First-principles data

half-Heusler TmPtSb
functional: r2SCAN
nearest neighbours (Pt–Sb): 2.82 Å
nearest neighbours (Tm–Pt): 2.82 Å

FeSnF6 in P-1
functional: r²SCAN+U
volume: 13.7 Å³ per atom
lab value: FeSnF6 (R-3): volume = 14.09 Å³/atom (diffraction)